{"formula": "Sn2GeSiO8", "sg": "C2/m, no. 12", "case": "neutral missing O atom (VO) (next to 1 Ge and 2 Sn), simulation box of 36 atoms", "xc": "HSE06@PBE", "theoretical widest gap near the Fermi level [eV]": 2.972, "theoretical gap between filled and empty levels [eV]": 2.972}
{"formula": "InKTe2", "sg": "I4/mcm, no. 140", "case": "Ti-on-In substitution (TiIn), 1 of 8 replaced", "xc": "MACE-MPA-0 (machine-learned potential)", "substitution energy [eV]": -0.39}
{"formula": "4Hb-TaSe2", "sg": "P6_3/mmc, no. 194", "case": "sheet, layer count 1", "xc": "PBE+D3(BJ)", "cleavage energy [J/m²]": 0.69}
{"formula": "LiBSiO4", "sg": "I-4, no. 82", "case": "neutral missing Si atom (VSi), simulation box of 35 atoms", "xc": "DFT (PBEsol)", "net spin moment of the cell [μB]": 4, "largest spin moment on one atom [μB]": 0.656}
{"formula": "H2CuSO5", "sg": "P-1", "case": "N substituting for O (site 2 of 5), 5% N", "xc": "PBE+D3(BJ)", "lattice constant a [Å]": 5.020, "lattice constant b [Å]": 5.225, "lattice constant c [Å]": 7.656, "mean distance from the doped site to its 2 nearest neighbours [Å]": 1.576, "change in volume per atom [%]": -0.174}
{"formula": "InGaAlP3", "sg": "P3m1", "case": "(11-20) surface, 6.0 Å film", "xc": "DFT-LDA", "theoretical band gap [eV]": 0.59}
{"formula": "cubic BAs", "sg": "F-43m", "case": "neutral B vacancy, 54-atom cell, As-rich", "xc": "PET-OMat-S+D3(BJ) (machine-learned potential)", "formation energy [eV]": 2.00}
{"formula": "NbTaAsP (010) surface", "sg": "Imm2, no. 44", "case": "thickness t = 8.5 Å", "xc": "DFT (PBEsol)", "surface energy [J/m²]": 2.82}
{"formula": "Na2TeO3", "sg": "P-3, no. 147", "xc": "DFT (r2SCAN)", "volume [Å³ per atom]": 15.0, "measured": "Na2TeO3 (P21/c): volume = 14.67 Å³/atom (diffraction)"}
{"formula": "Hf2N2S (11-20) surface", "sg": "P6_3/mmc, no. 194", "case": "thickness t = 3.6 Å", "xc": "SevenNet-l3i5 (machine-learned potential)", "surface energy [J/m²]": 1.16}
{"formula": "SnGaCu6", "sg": "P-6m2, no. 187", "case": "Zn-on-Ga substitution (ZnGa), 1 of 6 replaced", "xc": "DFT (PBEsol)", "substitution energy [eV]": 0.20}
{"formula": "TiC", "sg": "P6_3/mmc, no. 194", "case": "neutral missing C atom (VC), simulation box of 32 atoms", "xc": "DFT-LDA", "density of states within about 0.4 eV of the Fermi level [states/eV per atom]": 0.246}
{"formula": "Zn2SrBaO2S2 (010) surface", "sg": "Amm2, no. 38", "case": "thickness t = 3.9 Å", "xc": "DFT (PBEsol)", "electron affinity [eV]": 2.38}
{"formula": "InBr3", "sg": "C2/m, no. 12", "case": "sheet, layer count 1", "xc": "DFT (PBE)", "electron affinity [eV]": 4.25}
{"formula": "chalcopyrite SnZnAs2", "xc": "DFT (PBEsol)", "volume [Å³ per atom]": 25.0, "measured": "volume = 25.04 Å³/atom (diffraction)"}
{"formula": "Sc2AgNaTe4", "sg": "P4/mmm, no. 123", "xc": "MS2", "density of states within about 0.4 eV of the Fermi level [states/eV per atom]": 0.268}